Computed values

GeSiO$_{4}$ in No. 7 was studied in GGA-PBEsol, where its a-axis lattice constant equals 5.044 Å, its cell parameter along the b axis equals 7.073 Å, its lattice parameter c equals 5.156 Å, its mass density equals 2.974 g/cm^3, its ⟨d$_{NN}$⟩ equals 1.665 Å and its cell angle beta (conventional cell) equals 90.54 °. Hf2SnS6 in P-3m1 was studied in r²SCAN+D3(BJ), where its a-axis lattice constant equals 3.634 Å and its lattice parameter c equals 17.67 Å. Within r²SCAN, Pd substituting for Ir in C15 YIr2 in Fd-3m (1 in 16) is found to have an a-axis lattice constant of 7.553 Å, a mean distance between the dopant and its 6 nearest neighbours of 2.697 Å and an atomic volume change ΔΩ/Ω$_{0}$ of 0.177 %. Lead at the copper position in potassium copper zirconium sulfide (KCuZrS$_{3}$) in No. 63 (on 1 of 6 sublattice sites) was studied in GGA-PBE, where its a-axis lattice constant equals 3.747 Å, its cell parameter along the b axis equals 14.54 Å, its lattice parameter c equals 10.15 Å, its mean distance between the dopant and its 4 nearest neighbours equals 2.679 Å and its atomic volume change ΔΩ/Ω$_{0}$ equals 4.444 %. Within GGA-PBE, Cs$_{3}$Bi intermetallic in No. 225 is found to have an a-axis lattice constant of 9.518 Å, a mass density of 4.682 g/cm^3, a ⟨d$_{NN}$⟩ of 4.121 Å and a mean Bi–neighbor distance (8 nearest neighbors) of 4.121 Å. Experiment gives it a = 9.31 Å (BiF3 type) and a density of 4.92 g/cm³ (β). zirconium tungsten titanium selenide (Zr$_{2}$WTiSe$_{8}$) in No. 10 was studied in rev-vdW-DF2, where its a-axis lattice constant equals 6.124 Å, its cell parameter along the b axis equals 7.154 Å, its lattice parameter c equals 6.191 Å, its mass density equals 6.404 g/cm^3, its ⟨d$_{NN}$⟩ equals 2.592 Å and its cell angle beta (conventional cell) equals 90.08 °. Within GGA-PBEsol, chromium titanium zirconium nitride (CrTi$_{3}$ZrN$_{5}$) in No. 107 is found to have an a-axis lattice constant of 3.032 Å, a lattice parameter c of 21.24 Å, a mass density of 6.069 g/cm^3, a ⟨d$_{NN}$⟩ of 2.056 Å and a shortest interatomic distance of 2.001 Å. Within GGA-PBEsol, AlBN$_{2}$ in No. 156 is found to have an a-axis lattice constant of 2.851 Å, a lattice parameter c of 4.665 Å, a mass density of 3.327 g/cm^3, a ⟨d$_{NN}$⟩ of 1.641 Å and a shortest interatomic distance of 1.518 Å. Within GGA-PBEsol, ruthenium at the titanium position in titanium vanadium aluminum oxide (TiVAl$_{2}$O$_{6}$) in No. 148 (on 1 of 4 sublattice sites) is found to have an a-axis lattice constant of 4.956 Å, a lattice parameter c of 14.13 Å, a mean distance between the dopant and its 6 nearest neighbours of 2.065 Å and an atomic volume change ΔΩ/Ω$_{0}$ of -0.076 %. Within LDA, strontium silicide (SrSi$_{2}$) in No. 141 is found to have an a-axis lattice constant of 4.357 Å, a lattice parameter c of 13.63 Å, a mass density of 3.690 g/cm^3, a ⟨d$_{NN}$⟩ of 2.584 Å and a mean Sr–neighbor distance (12 nearest neighbors) of 3.238 Å. In experiments on it, a = 4.429, c = 13.842 Å (diffraction) and the density is 3.51 g/cm³ (α-ThSi2 type, high-pressure high-temperature synthesised form, X-ray diffraction). Within r²SCAN, CoSbS in P213 is found to have an a-axis lattice constant of 5.826 Å. Measurements on it find a = 5.844 Å (ullmannite type, 298 K, high-pressure modification). rhodium silicide (Rh$_{3}$Si$_{2}$) in No. 164 was studied in GGA-PBEsol, where its a-axis lattice constant equals 3.968 Å and its lattice parameter c equals 5.072 Å. HfSSe in No. 156 was studied in PBE+D3(BJ), where its a-axis lattice constant equals 3.656 Å and its lattice parameter c equals 5.927 Å. HfTa2Si6 in C222 was studied in r²SCAN, where its a-axis lattice constant equals 4.846 Å, its cell parameter along the b axis equals 8.333 Å, its lattice parameter c equals 6.637 Å, its mass density equals 8.785 g/cm^3, its ⟨d$_{NN}$⟩ equals 2.587 Å and its shortest interatomic distance equals 2.559 Å. titanium tin oxide (TiSnO$_{4}$) in No. 119 was studied in GGA-PBEsol, where its a-axis lattice constant equals 3.847 Å, its lattice parameter c equals 10.29 Å, its mass density equals 5.027 g/cm^3, its ⟨d$_{NN}$⟩ equals 1.985 Å and its shortest interatomic distance equals 1.974 Å. TiMo intermetallic in No. 221 was studied in r²SCAN, where its a-axis lattice constant equals 3.155 Å. Bi substituting for As in Ag3AsS4 in P-43m (1 in 4) was studied in r²SCAN, where its a-axis lattice constant equals 5.713 Å, its mean distance between the dopant and its 4 nearest neighbours equals 2.570 Å and its atomic volume change ΔΩ/Ω$_{0}$ equals 2.588 %. Oxygen at the nitrogen position in HfNbCN in No. 160 (14.3% O substitution) was studied in LDA, where its a-axis lattice constant equals 3.149 Å, its lattice parameter c equals 15.52 Å, its mean distance between the dopant and its 6 nearest neighbours equals 2.315 Å and its atomic volume change ΔΩ/Ω$_{0}$ equals 0.274 %. Tin at the gallium position in scandium indium gallium nitride (ScIn$_{2}$GaN$_{4}$) in No. 156 (on 1 of 4 sublattice sites) was studied in GGA-PBEsol, where its a-axis lattice constant equals 3.470 Å, its lattice parameter c equals 11.09 Å, its mean distance between the dopant and its 4 nearest neighbours equals 2.137 Å and its atomic volume change ΔΩ/Ω$_{0}$ equals 2.261 %. Fluorine at the oxygen position (site 2 of 4) in magnesium zinc oxide (MgZn$_{3}$O$_{4}$) in No. 156 (on 1 of 16 sublattice sites) was studied in GGA-PBEsol, where its a-axis lattice constant equals 3.265 Å, its lattice parameter c equals 10.44 Å, its mean distance between the dopant and its 4 nearest neighbours equals 2.152 Å and its atomic volume change ΔΩ/Ω$_{0}$ equals 1.821 %. Within PBE+D3(BJ), tantalum tungsten molybdenum sulfide (TaW$_{2}$MoS$_{8}$) in No. 187 is found to have an a-axis lattice constant of 3.189 Å and a lattice parameter c of 24.11 Å. Within GGA-PBE, tin at the aluminum position (site 2 of 4) in gallium aluminum phosphide (GaAl$_{2}$P$_{3}$) in No. 1 (on 1 of 8 sublattice sites) is found to have an a-axis lattice constant of 3.937 Å, a cell parameter along the b axis of 6.412 Å, a lattice parameter c of 10.34 Å, a mean distance between the dopant and its 4 nearest neighbours of 2.575 Å and an atomic volume change ΔΩ/Ω$_{0}$ of 2.411 %. Within rev-vdW-DF2, NbMoS$_{2}$Se$_{2}$ in No. 187 is found to have an a-axis lattice constant of 3.314 Å and a lattice parameter c of 12.49 Å. Within GGA-PBEsol, tantalum at the rhenium position in lithium iridium rhenium oxide (Li$_{2}$IrReO$_{6}$) in No. 146 (on 1 of 4 sublattice sites) is found to have an a-axis lattice constant of 5.070 Å, a lattice parameter c of 13.39 Å, a mean distance between the dopant and its 6 nearest neighbours of 1.969 Å and an atomic volume change ΔΩ/Ω$_{0}$ of 0.933 %. Within GGA-PBEsol, Cl substituting for Te in ZnTe in F-43m (1 in 16) is found to have an a-axis lattice constant of 6.063 Å, a mean distance between the dopant and its 4 nearest neighbours of 2.617 Å and an atomic volume change ΔΩ/Ω$_{0}$ of -0.116 %. Within GGA-PBE, nickel silicide (Ni$_{2}$Si) in No. 225 is found to have an a-axis lattice constant of 5.319 Å. Calcium at the barium position in orthorhombic BaH$_{2}$ (on 1 of 8 sublattice sites) was studied in r²SCAN, where its a-axis lattice constant equals 6.655 Å, its cell parameter along the b axis equals 4.121 Å, its lattice parameter c equals 7.691 Å, its mean distance between the dopant and its 9 nearest neighbours equals 2.642 Å and its atomic volume change ΔΩ/Ω$_{0}$ equals -4.636 %. Within GGA-PBEsol, AuGaAl intermetallic in No. 119 (+4.5% biaxial strain in the (001) plane) is found to have an a-axis lattice constant of 4.450 Å and a lattice parameter c of 5.673 Å. Cadmium at the indium position (3-fold site) in In$_{2}$NAs in No. 160 (on 1 of 14 sublattice sites) was studied in GGA-PBEsol, where its a-axis lattice constant equals 3.837 Å, its lattice parameter c equals 19.89 Å, its mean distance between the dopant and its 3 nearest neighbours equals 2.379 Å and its atomic volume change ΔΩ/Ω$_{0}$ equals -0.491 %. rock-salt NbC in Fm-3m was studied in GGA-PBEsol, where its a-axis lattice constant equals 4.448 Å, its mass density equals 7.919 g/cm^3, its ⟨d$_{NN}$⟩ equals 2.224 Å and its mean Nb–neighbor distance (6 nearest neighbors) equals 2.224 Å. As measured, NbC (Fm-3m) has a = 4.47 Å (fcc, 298 K) and a density of 7.8 g/cm³ (298 K). tin platinum sulfide (SnPtS$_{4}$) in No. 156 was studied in rev-vdW-DF2, where its a-axis lattice constant equals 3.622 Å and its lattice parameter c equals 11.14 Å. Within GGA-PBE, CrMoCN in No. 25 is found to have an a-axis lattice constant of 2.718 Å, a cell parameter along the b axis of 2.812 Å and a lattice parameter c of 4.853 Å.